hexagonal GeO₂(0001) slab, thickness t = 5.7 Å | GGA-PBEsol | geometric slab thickness excluding atomic radii: 4.820 Å
CdK₄As₂ [R-3m, #166] | PET-OMat-S (machine-learned potential) | bulk modulus K: 14 GPa
BN [P-6m2], Si substituting for N (site 1 of 2), 1 in 24 | r2SCAN+rVV10 | substitution energy: 8.73 eV
Ni2Pd2GeSi3 [Pm] | LDA (remark: doubtful: it includes the strain energy of another functional's geometry) | mixing enthalpy with respect to Pm Ni₄GeSi₃ and Pm Pd₄GeSi₃: 45.09 meV/atom
Si₆Ge₅Sn [P1, #1], neutral silicon-site vacancy (site 4 of 6), 24-atom cell, chemical potentials of the pure elements | rSCAN (remark: doubtful: it includes the strain energy of another functional's geometry) | defect formation enthalpy ΔHf: 2.05 eV
MoZrN₂ [P-6m2, #187] | GGA-PBE | DOS within ~0.2 eV of EF: 0.509 states/eV per atom | mean carrier speed at the Fermi energy: 2.700 10⁵ m/s
PdTiSi₂(100) slab [Pmn2₁, #31], thickness t = 3.9 Å | MACE-MPA-0 (machine-learned potential) | specific surface energy: 1.25 J/m^2
MgCd2S2Se [P3m1], (11-20) surface, 4.2 Å film | PET-OMat-S (machine-learned potential) | specific surface energy: 0.31 J/m^2
In₃P₂Sb [P3m1, #156], silicon-for-antimony substitution, 1/4 substitution | WC | theoretical energy separation between the highest filled and lowest empty states: 0.000 eV
PtSSe [P2₁/m, #11], 2D sheet, thickness of 3 layers | vdW-DF-cx | conduction band minimum below the vacuum level: 4.91 eV
Al3InGa2P2Sb4 [C2] | r²SCAN | electron effective mass: 0.11 mₑ
SnInAu(0001) slab [R-3m, #166], thickness t = 15.3 Å | PBE+D3(BJ) (remark: doubtful: it includes the strain energy of another functional's geometry) | specific surface energy: 0.71 J/m^2
AlLiS₂ [P3m1, #156] | LDA | theoretical widest gap in the density of states around EF: 1.321 eV | theoretical energy separation between the highest filled and lowest empty states: 1.321 eV
AlYScN₃(11-20) slab [P3m1, #156], thickness t = 4.7 Å | GGA-PBEsol | theoretical lowest direct bandgap: 0.623 eV
In₂PAs(11-20) slab [R-3m, #166], thickness t = 7.8 Å | GGA-PBEsol | WF: 4.80 eV
PtPdSi2 [Pmn21] | vdW-DF | V/N: 16.1 Å³/atom
hexagonal MgCsCl₃ | GGA-PBE | unit-cell edge length a: 7.447 Å | unit-cell parameter c: 6.259 Å [experiment: a = 7.269, c = 6.187 Å]
IrNiSi2 [Pmn21], (100) surface, 3.5 Å film | GGA-PBE | WF: 4.55 eV
CuInO2 [R3m] | PET-MAD-S 1.6 (machine-learned potential) | V/N: 13.5 Å³/atom [experiment: CuInO2 (R-3m): volume = 13.60 Å³/atom (diffraction)]
rhombohedral CrCl3 [R-3], sheet, 2 layers | HSE | conduction band minimum below the vacuum level: 4.42 eV
FeIrAl2 [Fm-3m], (110) surface, 6.2 Å film | PET-OMat-S (machine-learned potential) | specific surface energy: 1.90 J/m^2
SiC [R-3m, #166] | HSE | theoretical lowest direct bandgap: 2.662 eV [experiment: SiC (cubic, F-43m): smallest direct gap = 6.0 eV (300 K)]
ZrHfO₄(001) slab [P2₁/m, #11], thickness t = 7.1 Å | GGA-PBEsol (remark: doubtful: the cells may differ in a second way, such as a distortion that only some of them made, so their differences needn't come from the stated change) | conduction band minimum below the vacuum level: 2.28 eV
MnHf₅As₄ [C2/m, #12] | GGA-PBE (remark: doubtful: it includes the strain energy of another functional's geometry) | mixing enthalpy with respect to C2/m Mn₃As₂ and C2/m Hf₃As₂: -93.09 meV/atom
AlCu, film, in (110) orientation,, ≈10-Å-thick layer | r²SCAN | WF: 4.51 eV
Ag₂As₂S₃Te₂Se [Cm, #8] | r²SCAN (remark: doubtful: it includes the strain energy of another functional's geometry) | formation energy per atom: 0.01 eV per atom
MgAl3B8 [P6/mmm] | PBE+D3(BJ) (remark: doubtful) | DOS within ~0.4 eV of EF: 0.102 states/eV per atom
HfSSe [P2₁/m, #11], 2D sheet, layer count 1 | WC | conduction band minimum below the vacuum level: 5.08 eV
AlWN₂(11-20) slab [P3m1, #156], thickness t = 5.9 Å | GGA-PBEsol | specific surface energy: 1.52 J/m^2
Al₇P₂As₅ [R3m, #160], tin-for-arsenic substitution (site 4 of 5), 1/15 substitution | r²SCAN | substitution energy: 2.85 eV
MoWSi₄(010) slab [Cmmm, #65], thickness t = 11.8 Å | GGA-PBE | nearest-neighbor distance averaged over all atoms: 2.563 Å | geometric slab thickness excluding atomic radii: 10.30 Å | min. internuclear distance: 2.518 Å
PdPtFe₂ [Pmmm, #47] | GGA-PBEsol | unit-cell edge length a: 2.677 Å | lattice parameter b: 3.709 Å | unit-cell parameter c: 5.364 Å | crystal density: 12.88 g/cm3 | nearest-neighbor distance averaged over all atoms: 2.649 Å | min. internuclear distance: 2.646 Å